First-principles data

Within DFT-PBEsol, B3N2P (space group I-4m2) is found to have a volume of 8 Å³ per atom.

AuLuGe (space group P63mc) (at p = 4 GPa) was studied in RPBE, where its volume equals 20 Å³ per atom. Experimentally, AuLuGe (P63mc) at ambient pressure has a volume of 19.68 Å³/atom (diffraction).